DFT results

When HfZr3Ti4Ge4 (Amm2) (-2.4% biaxial strain in the (010) plane) is calculated with r²SCAN, the mean atomic volume is 17 A^3/atom.
When ordered PbMg<sub>0.5</sub>Zn<sub>0.5</sub>S<sub>2</sub> (Pmmm, #47) is calculated with SevenNet-0 (machine-learned potential), the mean atomic volume is 23 A^3/atom.
We ran BEEF-vdW on Hf<sub>4</sub>NiGaN<sub>2</sub> (P-6m2, #187) and found that its mean atomic volume is 15 A^3/atom.
We ran PET-OMAD-S+D3(BJ) (machine-learned potential) on Al<sub>2</sub>GaS<sub>3</sub> (C2/m, #12) and found that its mean atomic volume is 20 A^3/atom.
Experimentally, WAlO4 (C2/m) has a volume of 9.78 Å³/atom (diffraction). When WAlO4 (Imm2) is calculated with r²SCAN, the mean atomic volume is 10 A^3/atom.
When Cs2BaCdAs2 (I4mm) is calculated with PBEsol, the mean atomic volume is 37 A^3/atom.
We ran PET-MAD-S 1.6 (machine-learned potential) on Pb3Hg2S4Te (R3m) (at 4 GPa) and found that its mean atomic volume is 24 A^3/atom.
We ran r²SCAN on ordered Zr<sub>0.25</sub>Ti<sub>0.75</sub>V<sub>2</sub>N (I4mm, #107) and found that its mean atomic volume is 12 A^3/atom.
We ran PET-OMat-S (machine-learned potential) on MnFeCo<sub>6</sub> (Pmmm, #47) and found that its mean atomic volume is 10 A^3/atom.
When ordered AgScTe<sub>1.5</sub>Se<sub>0.5</sub> (Pc, #7) is calculated with PET-OMAD-S (machine-learned potential), the mean atomic volume is 31 A^3/atom.
When V2Rh2In (I4/mmm) is calculated with HSE06, the mean atomic volume is 15 A^3/atom.
We ran r²SCAN on In<sub>6</sub>AlSb<sub>6</sub>As (R3m, #160) (2 GPa) and found that its mean atomic volume is 32 A^3/atom.
Measurements on C5H16N2O10P2 (P-1) at ambient pressure find a volume of 8.76 Å³/atom (193 K, diffraction). We ran rVV10 on C<sub>5</sub>H<sub>16</sub>N<sub>2</sub>O<sub>10</sub>P<sub>2</sub> (P-1, #2) (0.5 GPa) and found that its mean atomic volume is 9 A^3/atom.
When Zn<sub>2</sub>Sn<sub>2</sub>GeO<sub>8</sub> (C2/m, #12) is calculated with PBEsol, the mean atomic volume is 13 A^3/atom.
When TiNbV<sub>2</sub>N<sub>4</sub> (P4/mmm, #123) (+2% isotropic strain within the (110) plane) is calculated with r²SCAN, the mean atomic volume is 10 A^3/atom.
We ran r2SCAN+D3(BJ) on C<sub>7</sub>H<sub>6</sub>BrN<sub>3</sub>O<sub>4</sub>S<sub>2</sub> (P1, #1) and found that its mean atomic volume is 11 A^3/atom.
When MgLiCuSiSTe<sub>3</sub> (P1, #1) is calculated with PBEsol, the mean atomic volume is 26 A^3/atom.
When MoAu<sub>5</sub> (Cmmm, #65) is calculated with SevenNet-l3i5 (machine-learned potential) (remark: not the ground state), the mean atomic volume is 18 A^3/atom.
When ordered Zr<sub>0.5</sub>Ti<sub>0.5</sub>Ir<sub>2</sub>Cu (P4/mmm, #123) is calculated with PBEsol, the mean atomic volume is 14 A^3/atom.
We ran HSE06 on La<sub>2</sub>ScAlO<sub>6</sub> (I4/m, #87) and found that its mean atomic volume is 12 A^3/atom.
As measured, BaSnO3 (Pm-3m) at ambient pressure has a volume of 13.87 Å³/atom (diffraction). We ran HSE06 on cubic perovskite barium tin oxide (2 GPa) and found that its mean atomic volume is 14 A^3/atom.
We ran PBEsol on CoAu<sub>2</sub>SnIn (P3m1, #156) (↑↓↑↓ spin stacking of (0001) planes) and found that its mean atomic volume is 19 A^3/atom.
When In3GaAs2Sb2 (Pmm2) (-1.5% biaxial strain in the (001) plane) is calculated with r²SCAN, the mean atomic volume is 30 A^3/atom.
We ran r²SCAN on YPt<sub>2</sub>Sn (P6<sub>3</sub>/mmc, #194) (-3% uniaxial deformation along [1-100]) and found that its mean atomic volume is 20 A^3/atom.
When BeHgSiSe<sub>4</sub> (I-4, #82) is calculated with PBEsol+D3(BJ), the mean atomic volume is 22 A^3/atom.
We ran HSE12s on FeIrPtGa (F-43m, #216) (remark: doubtful) and found that its mean atomic volume is 14 A^3/atom.
When Ba<sub>2</sub>MnTaO<sub>6</sub> (Fm-3m, #225) is calculated with PBEsol, the mean atomic volume is 13 A^3/atom.
When CO2 (Pa-3) at ambient pressure is measured, the volume is 14.82 Å³/atom (150 K, diffraction). When CO2-III (Cmce) (at 4 GPa) is calculated with HSE06+D3, the mean atomic volume is 12 A^3/atom.
We ran BEEF-vdW on Ru<sub>2</sub>Pt (P-3m1, #164) (20 GPa) and found that its mean atomic volume is 14 A^3/atom.
When CsTcF<sub>6</sub> (R-3m, #166) (-3% isotropic strain within the (0001) plane) is calculated with r²SCAN, the mean atomic volume is 17 A^3/atom.
When WNi<sub>3</sub> (Pm-3n, #223) is calculated with r²SCAN, the mean atomic volume is 12 A^3/atom.
When LaRhGa4Si2 (P4/mmm) is calculated with r²SCAN, the mean atomic volume is 18 A^3/atom.